First-principles data

PET-OMAD-S (machine-learned potential) predicts that Mg3Y2Sc in P4/mmm has a volume per atom of 25.2 Å³ per atom.
evGW@r2SCAN predicts that ZnTlAlSe3Te in P1 has a calculated smallest direct gap of 1.675 eV.
PET-OMat-S (machine-learned potential) gives Hf2Ti2Al3 in P6/mmm an arithmetic mean of the Voigt and Reuss shear moduli of 66.54 GPa, a Hill Young's modulus EH of 164.6 GPa, an elastic stiffness constant C11 of 211.8 GPa, an elastic stiffness constant C12 of 45.12 GPa, an elastic stiffness constant C13 of 60.46 GPa and an elastic stiffness constant C33 of 183.9 GPa.
mTASK predicts that SrNb2O6 in Pbam has a me* of 0.75 mₑ.
LDA (VWN) predicts that A15 Mo3Sn in Pm-3n ((001) plane strained biaxially by -3%, remaining dimensions unchanged) has a density of states within about 0.2 eV of the Fermi energy of 0.577 states/eV per atom.
DFT (PBEsol) predicts that Heusler FeCo2Sn in Fm-3m has a net magnetic moment μ of 1.38 μB/atom. When FeCo2Sn (Fm-3m) is measured, the saturation moment per atom is 1.295 μB (film, 5 K, magnetometry).
r2SCAN-L predicts that L12 Pt3In in Pm-3m has a volume per atom of 16.6 Å³ per atom. Measurements on it find a volume of 15.86 Å³/atom (diffraction).
DSH gives ordered Mg0.5Zn0.5Se0.5Te0.5 in R3m (-1.6% (0001) biaxial strain) a calculated smallest direct gap of 2.842 eV.